DFT results

half-Heusler IrHfSb [F-43m, no. 216], temperature: 300
functional: Boltzmann equation in r2SCAN
mean lattice thermal conductivity in r2SCAN at 300 K: 22.3 W/(m K)

MgF2 [Pa-3], temperature: 300
functional: Boltzmann equation in r2SCAN
mean lattice thermal conductivity in r2SCAN at 300 K: 9.76 W/(m K)
expt.: MgF2 (P42/mnm): thermal conductivity 14.7 W/(m K) (polycrystal, hot-pressed)

Na5Br2Cl3 [R-3m, no. 166], temperature: 300
functional: Boltzmann equation in r2SCAN
mean lattice thermal conductivity in r2SCAN at 300 K: 1.98 W/(m K)
lattice thermal conductivity in its worst direction at 300 K by the Boltzmann equation in r2SCAN: 1.56 W/(m K)
ratio of the best direction's lattice thermal conductivity to the worst's at 300 K by the Boltzmann equation in r2SCAN: 1.41
mean width of the phonons, as a share of their frequency, at 300 K by the Boltzmann equation in r2SCAN: 4.5 %
share of the lattice thermal conductivity that is tunnelling between modes at 300 K by the Boltzmann equation in r2SCAN: 13 %

Ac2Ge2O7 [Cmc21], temperature: 300
functional: Boltzmann equation in r2SCAN
mean lattice thermal conductivity in r2SCAN at 300 K: 1.7 W/(m K)
lattice thermal conductivity in its worst direction at 300 K by the Boltzmann equation in r2SCAN: 1.30 W/(m K)
ratio of the best direction's lattice thermal conductivity to the worst's at 300 K by the Boltzmann equation in r2SCAN: 1.73
mean width of the phonons, as a share of their frequency, in r2SCAN at 300 K: 6.4 %
share of the lattice thermal conductivity that is tunnelling between modes at 300 K by the Boltzmann equation in r2SCAN: 40 %

CsWO2(AsO4) [Fddd], temperature: 300
functional: Boltzmann equation in r2SCAN
mean lattice thermal conductivity in r2SCAN at 300 K: 0.87 W/(m K)
lattice thermal conductivity in its worst direction at 300 K by the Boltzmann equation in r2SCAN: 0.67 W/(m K)
ratio of the best direction's lattice thermal conductivity to the worst's at 300 K by the Boltzmann equation in r2SCAN: 1.58
mean width of the phonons, as a share of their frequency, at 300 K by the Boltzmann equation in r2SCAN: 5.1 %
share of the lattice thermal conductivity that is tunnelling between modes at 300 K by the Boltzmann equation in r2SCAN: 42 %

HfLi2Rb2Se4 [C222, no. 21], temperature: 300
functional: Boltzmann equation in r2SCAN
mean lattice thermal conductivity in r2SCAN at 300 K: 0.46 W/(m K)

t-lanthanum vanadate, temperature: 300
functional: Boltzmann equation in r2SCAN
mean lattice thermal conductivity in r2SCAN at 300 K: 8.1 W/(m K)
lattice thermal conductivity in its worst direction at 300 K by the Boltzmann equation in r2SCAN: 7.12 W/(m K)
ratio of the best direction's lattice thermal conductivity to the worst's at 300 K by the Boltzmann equation in r2SCAN: 1.41
mean width of the phonons, as a share of their frequency, at 300 K by the Boltzmann equation in r2SCAN: 2.0 %
share of the lattice thermal conductivity that is tunnelling between modes at 300 K by the Boltzmann equation in r2SCAN: 4 %

Zn2GaTaN4 [I-4], temperature: 300
functional: Boltzmann equation in r2SCAN
mean lattice thermal conductivity in r2SCAN at 300 K: 44.6 W/(m K)
lattice thermal conductivity in its worst direction at 300 K by the Boltzmann equation in r2SCAN: 43.17 W/(m K)
ratio of the best direction's lattice thermal conductivity to the worst's at 300 K by the Boltzmann equation in r2SCAN: 1.10
mean width of the phonons, as a share of their frequency, at 300 K by the Boltzmann equation in r2SCAN: 0.6 %
share of the lattice thermal conductivity that is tunnelling between modes at 300 K by the Boltzmann equation in r2SCAN: 0.0 %

NbSbO4 [Pna21], temperature: 300
functional: Boltzmann equation in r2SCAN
mean lattice thermal conductivity in r2SCAN at 300 K: 1.93 W/(m K)
lattice thermal conductivity in its worst direction at 300 K by the Boltzmann equation in r2SCAN: 1.53 W/(m K)
ratio of the best direction's lattice thermal conductivity to the worst's at 300 K by the Boltzmann equation in r2SCAN: 1.60
mean width of the phonons, as a share of their frequency, in r2SCAN at 300 K: 3.4 %
share of the lattice thermal conductivity that is tunnelling between modes at 300 K by the Boltzmann equation in r2SCAN: 30 %

CuLuO2 [P6_3/mmc, no. 194], temperature: 300
functional: Boltzmann equation in r2SCAN
mean lattice thermal conductivity in r2SCAN at 300 K: 20.3 W/(m K)

Nd3TaO7 [Cmc21], temperature: 300
functional: Boltzmann equation in r2SCAN
mean lattice thermal conductivity in r2SCAN at 300 K: 2.39 W/(m K)
lattice thermal conductivity in its worst direction at 300 K by the Boltzmann equation in r2SCAN: 1.86 W/(m K)
ratio of the best direction's lattice thermal conductivity to the worst's at 300 K by the Boltzmann equation in r2SCAN: 1.71
mean width of the phonons, as a share of their frequency, in r2SCAN at 300 K: 3.8 %
share of the lattice thermal conductivity that is tunnelling between modes at 300 K by the Boltzmann equation in r2SCAN: 24 %

lithium hexafluorohafnate [P-31m, no. 162], temperature: 300
functional: Boltzmann equation in r2SCAN
mean lattice thermal conductivity in r2SCAN at 300 K: 3.3 W/(m K)
lattice thermal conductivity in its worst direction at 300 K by the Boltzmann equation in r2SCAN: 3.01 W/(m K)
ratio of the best direction's lattice thermal conductivity to the worst's at 300 K by the Boltzmann equation in r2SCAN: 1.25
mean width of the phonons, as a share of their frequency, at 300 K by the Boltzmann equation in r2SCAN: 5.1 %
share of the lattice thermal conductivity that is tunnelling between modes at 300 K by the Boltzmann equation in r2SCAN: 12 %

bixbyite yttrium oxide, temperature: 300
functional: Boltzmann equation in r2SCAN
mean lattice thermal conductivity in r2SCAN at 300 K: 13.2 W/(m K)
lattice thermal conductivity in its worst direction at 300 K by the Boltzmann equation in r2SCAN: 13.19 W/(m K)
ratio of the best direction's lattice thermal conductivity to the worst's at 300 K by the Boltzmann equation in r2SCAN: 1.00
mean width of the phonons, as a share of their frequency, at 300 K by the Boltzmann equation in r2SCAN: 1.3 %
share of the lattice thermal conductivity that is tunnelling between modes at 300 K by the Boltzmann equation in r2SCAN: 7 %
expt.: thermal conductivity 13.5 W/(m K) (cubic, single crystal, 300 K)

rhombohedral lanthanum gallate [R-3c, no. 167], temperature: 300
functional: Boltzmann equation in r2SCAN
mean lattice thermal conductivity in r2SCAN at 300 K: 3.5 W/(m K)

Cs2LiTaS4 [Fddd], temperature: 300
functional: Boltzmann equation in r2SCAN
mean lattice thermal conductivity in r2SCAN at 300 K: 0.35 W/(m K)
lattice thermal conductivity in its worst direction at 300 K by the Boltzmann equation in r2SCAN: 0.25 W/(m K)
ratio of the best direction's lattice thermal conductivity to the worst's at 300 K by the Boltzmann equation in r2SCAN: 2.16
mean width of the phonons, as a share of their frequency, at 300 K by the Boltzmann equation in r2SCAN: 7.7 %
share of the lattice thermal conductivity that is tunnelling between modes at 300 K by the Boltzmann equation in r2SCAN: 30 %

half-Heusler FeTaSb, temperature: 300
functional: Boltzmann equation in r2SCAN
mean lattice thermal conductivity in r2SCAN at 300 K: 31.4 W/(m K)
expt.: thermal conductivity 8.8 W/(m K) (polycrystal, 295 K, laser flash)

TiPN3 [Pmc21], temperature: 300
functional: Boltzmann equation in r2SCAN
mean lattice thermal conductivity in r2SCAN at 300 K: 32.1 W/(m K)
lattice thermal conductivity in its worst direction at 300 K by the Boltzmann equation in r2SCAN: 20.33 W/(m K)
ratio of the best direction's lattice thermal conductivity to the worst's at 300 K by the Boltzmann equation in r2SCAN: 2.63
mean width of the phonons, as a share of their frequency, at 300 K by the Boltzmann equation in r2SCAN: 1.0 %
share of the lattice thermal conductivity that is tunnelling between modes at 300 K by the Boltzmann equation in r2SCAN: 1 %

PdDySb [F-43m, no. 216], temperature: 300
functional: Boltzmann equation in r2SCAN
mean lattice thermal conductivity in r2SCAN at 300 K: 6.89 W/(m K)
lattice thermal conductivity in its worst direction at 300 K by the Boltzmann equation in r2SCAN: 6.89 W/(m K)
ratio of the best direction's lattice thermal conductivity to the worst's at 300 K by the Boltzmann equation in r2SCAN: 1.00
mean width of the phonons, as a share of their frequency, at 300 K by the Boltzmann equation in r2SCAN: 0.8 %
share of the lattice thermal conductivity that is tunnelling between modes at 300 K by the Boltzmann equation in r2SCAN: 1 %

ZnMgF4 [P2_1/c, no. 14], temperature: 300
functional: Boltzmann equation in r2SCAN
mean lattice thermal conductivity in r2SCAN at 300 K: 7.97 W/(m K)
lattice thermal conductivity in its worst direction at 300 K by the Boltzmann equation in r2SCAN: 7.03 W/(m K)
ratio of the best direction's lattice thermal conductivity to the worst's at 300 K by the Boltzmann equation in r2SCAN: 1.35
share of the lattice thermal conductivity that is tunnelling between modes at 300 K by the Boltzmann equation in r2SCAN: 7 %

HfAlF7 [Cmme, no. 67], temperature: 300
functional: Boltzmann equation in r2SCAN
mean lattice thermal conductivity in r2SCAN at 300 K: 6.7 W/(m K)
lattice thermal conductivity in its worst direction at 300 K by the Boltzmann equation in r2SCAN: 4.39 W/(m K)
ratio of the best direction's lattice thermal conductivity to the worst's at 300 K by the Boltzmann equation in r2SCAN: 2.19
mean width of the phonons, as a share of their frequency, at 300 K by the Boltzmann equation in r2SCAN: 2.5 %
share of the lattice thermal conductivity that is tunnelling between modes at 300 K by the Boltzmann equation in r2SCAN: 10 %

monoclinic lithium metatitanate, temperature: 300
functional: Boltzmann equation in r2SCAN
mean lattice thermal conductivity in r2SCAN at 300 K: 3 W/(m K)
lattice thermal conductivity in its worst direction at 300 K by the Boltzmann equation in r2SCAN: 2.28 W/(m K)
ratio of the best direction's lattice thermal conductivity to the worst's at 300 K by the Boltzmann equation in r2SCAN: 1.49
mean width of the phonons, as a share of their frequency, at 300 K by the Boltzmann equation in r2SCAN: 7.0 %
expt.: thermal conductivity 3 W/(m K) (polycrystal, 300 K, laser flash diffusivity and heat capacity)

potassium tantalate [Pm-3m, no. 221], temperature: 300
functional: Boltzmann equation in r2SCAN
mean lattice thermal conductivity in r2SCAN at 300 K: 9.66 W/(m K)
expt.: thermal conductivity 13.1 W/(m K) (300 K)

rhombohedral LaAlO3 [R-3c], temperature: 300
functional: Boltzmann equation in r2SCAN
mean lattice thermal conductivity in r2SCAN at 300 K: 10.0 W/(m K)
expt.: thermal conductivity 9 W/(m K) (295 K)

neodymium tantalate [P2_1/c, no. 14], temperature: 300
functional: Boltzmann equation in r2SCAN
mean lattice thermal conductivity in r2SCAN at 300 K: 3.05 W/(m K)
lattice thermal conductivity in its worst direction at 300 K by the Boltzmann equation in r2SCAN: 2.04 W/(m K)
ratio of the best direction's lattice thermal conductivity to the worst's at 300 K by the Boltzmann equation in r2SCAN: 1.94
mean width of the phonons, as a share of their frequency, in r2SCAN at 300 K: 2.7 %
share of the lattice thermal conductivity that is tunnelling between modes at 300 K by the Boltzmann equation in r2SCAN: 17 %

IrSbS [Pmn2_1, no. 31], temperature: 300
functional: Boltzmann equation in r2SCAN
mean lattice thermal conductivity in r2SCAN at 300 K: 27.1 W/(m K)